DFT results

DFT-PBEsol predicts that SrScGa8 in #12 has a mass density of 5.863 g cm⁻³, a mean NN distance of 2.631 angstrom, a unit-cell parameter a of 11.36 angstrom, a b-axis length of 4.556 angstrom, a lattice parameter c of 8.069 angstrom and a β (conventional cell) of 110.6 deg.

PBEsol+D3(BJ)-ATM predicts that HgO in P3221 (+0.75% uniaxial strain along [1-100]) has a mean atomic volume of 15.7 Å3/atom. When unstrained HgO (Imm2) is measured, the volume is 16.13 Å³/atom (diffraction).

DFT-PBE predicts that Sc6AlInN8 in #10 (+1% uniaxial strain parallel to [010]) has a unit-cell parameter a of 5.515 angstrom, a b-axis length of 3.222 angstrom, a lattice parameter c of 10.46 angstrom, a mass density of 4.755 g cm⁻³, a mean NN distance of 2.207 angstrom and a shortest bond length from In to its first coordination sphere of 2.261 angstrom.

DFT-PBE predicts that EuTa2O6 in #123 (-2.4% equibiaxial strain in (001), other strain components zero) has a mean NN distance of 2.033 angstrom, a shortest bond length from O to its first coordination sphere of 1.909 angstrom and a maximum first-shell bond length around oxygen of 2.093 angstrom.